Computed values

Task: estimate the MACE-MPA-0 (machine-learned potential) result for NiHfGe2 (space group #129).
Answer: elastic constant C44 87.33 GPa, Voigt-Reuss-Hill Poisson ratio ν_VRH 0.263, aggregate compressional wave velocity VP 4.676 km/s, speed of sound (shear waves, polycrystal) 2.651 km/s and Debye temperature ΘD from the average sound velocity 347.6 K

Task: estimate the MACE-MPA-0+D3(BJ) (machine-learned potential) result for sodium peroxide (space group #187).
Answer: elastic constant C44 16.31 GPa, Voigt-Reuss-Hill Poisson ratio ν_VRH 0.304, aggregate compressional wave velocity VP 5.839 km/s, speed of sound (shear waves, polycrystal) 3.096 km/s and Debye temperature ΘD from the average sound velocity 435.5 K

Q: What does DFT-PBEsol give for wurtzite mercury selenide?
A: The elastic constant C44 is 11.69 GPa, the Voigt-Reuss-Hill Poisson ratio ν_VRH is 0.376, the aggregate compressional wave velocity VP is 2.946 km/s, the speed of sound (shear waves, polycrystal) is 1.315 km/s and the Debye temperature ΘD from the average sound velocity is 143.7 K.
In the lab, HgSe (F-43m) shows a Poisson's ratio of 0.361 (isotropic average of measured elastic constants) and a Debye temperature of 151 K (from elastic constants, 10 MHz pulse-echo elastic constants).

Q: What does MACE-MPA-0 (machine-learned potential) give for Al3CuFe2 (space group #123)?
A: The elastic constant C44 is 117.4 GPa, the Voigt-Reuss-Hill Poisson ratio ν_VRH is 0.269, the aggregate compressional wave velocity VP is 6.570 km/s, the speed of sound (shear waves, polycrystal) is 3.692 km/s and the Debye temperature ΘD from the average sound velocity is 533.4 K.

Q: What does PET-OMAD-S (machine-learned potential) give for NaLiPbGeCl6 (space group R3)?
A: The elastic constant C44 is 7.67 GPa, the ω_max(Γ) of the simulation cell is 258.0 1/cm, the ΔH_mix relative to Li2PbGeCl6 (R3) and Na2PbGeCl6 (R3) is 5.991 meV/atom, the Voigt-Reuss-Hill Poisson ratio ν_VRH is 0.305, the aggregate compressional wave velocity VP is 2.556 km/s and the speed of sound (shear waves, polycrystal) is 1.353 km/s.

Task: estimate the PET-OMAD-S (machine-learned potential) result for Mg2Zn2Al (space group P4/mbm).
Answer: elastic constant C44 26.44 GPa, Voigt-Reuss-Hill Poisson ratio ν_VRH 0.303, aggregate compressional wave velocity VP 4.888 km/s, speed of sound (shear waves, polycrystal) 2.599 km/s and Debye temperature ΘD from the average sound velocity 330.5 K

Q: What does SevenNet-0 (machine-learned potential) give for AgRhTi4 (space group #123)?
A: The elastic constant C44 is 34.57 GPa, the Voigt-Reuss-Hill Poisson ratio ν_VRH is 0.396, the aggregate compressional wave velocity VP is 5.041 km/s, the speed of sound (shear waves, polycrystal) is 2.094 km/s and the Debye temperature ΘD from the average sound velocity is 276.5 K.

Task: estimate the PET-OMAD-S (machine-learned potential) result for Zn5AgPt4 (space group #123).
Answer: elastic constant C44 69.86 GPa, Voigt-Reuss-Hill Poisson ratio ν_VRH 0.339, aggregate compressional wave velocity VP 4.085 km/s, speed of sound (shear waves, polycrystal) 2.018 km/s and Debye temperature ΘD from the average sound velocity 278.6 K